DFT results

We ran PBE+U on tetragonal Cs₂Rb₃Fe₃O₆ (I4̄2d, #122) and found that its average volume per atom is 21.8 Å³/atom.
We ran PET-MAD-S 1.6 (machine-learned potential) on monoclinic Hf₂S₃O (P2₁, #4) (-0.8% (100) biaxial strain) and found that its average volume per atom is 18.6 Å³/atom.
When rhombohedral GaAl₃O₆ (R3̄, #148) is calculated with MACE-MPA-0+D3(BJ) (machine-learned potential), the average volume per atom is 9.5 Å³/atom.
We ran MACE-MPA-0 (machine-learned potential) on trigonal Cu₄InGa₃O₈ (P3̄m1, #164) and found that its average volume per atom is 12.2 Å³/atom.
When monoclinic Si₃GeSn₂ (Cm, #8) (-1.5% uniaxial strain parallel to [001]) is calculated with PBEsol, the average volume per atom is 24.6 Å³/atom.
We ran PET-OMat-S (machine-learned potential) on orthorhombic GdPd (Cmcm, #63) (-1% uniaxial strain parallel to [010]) and found that its average volume per atom is 23.4 Å³/atom. In experiments on unstrained GdPd (Cmcm), the volume is 22.41 Å³/atom (diffraction).
We ran LDA on hexagonal NiZn (P6̄m2, #187) and found that its average volume per atom is 11.3 Å³/atom. In experiments on NiZn (Pm-3m), the volume is 12.30 Å³/atom (diffraction).
When Rb3Ge3Br2ClI6 (Cm) (+0.75% biaxial strain in the (001) plane) is calculated with MACE-MPA-0+D3(BJ) (machine-learned potential), the average volume per atom is 39.3 Å³/atom.
We ran rev-vdW-DF2 on W2V2Se3Te5 (P3m1) (no spin) and found that its average volume per atom is 23.2 Å³/atom.
We ran PBEsol on monoclinic Ga₃V₃N₈ (Pm, #6) (-1.5% uniaxial strain parallel to [001]) and found that its average volume per atom is 12.4 Å³/atom.
When trigonal PbSi₂CGe₂ (P3m1, #156) is calculated with PET-OMat-S (machine-learned potential), the average volume per atom is 21.0 Å³/atom.
When orthorhombic BaSrTiPbO₆ (Pmm2, #25) is calculated with SevenNet-0 (machine-learned potential), the average volume per atom is 14.8 Å³/atom.
We ran AM05 on cubic double perovskite strontium magnesium tungstate and found that its average volume per atom is 12.4 Å³/atom.
When trigonal TiSi₂NbC₄ (P3m1, #156) (-0.8% (0001) biaxial strain) is calculated with PET-OMAD-S (machine-learned potential), the average volume per atom is 11.8 Å³/atom.
We ran PBEsol on tetragonal NaYBi₆ (P4/mmm, #123) (-2% (001) biaxial strain) and found that its average volume per atom is 28.7 Å³/atom.
We ran PBEsol on trigonal antimony trioxide (P3̄m1, #164) and found that its average volume per atom is 13.9 Å³/atom. When Sb2O3 (Fd-3m) is measured, the volume is 17.17 Å³/atom (diffraction).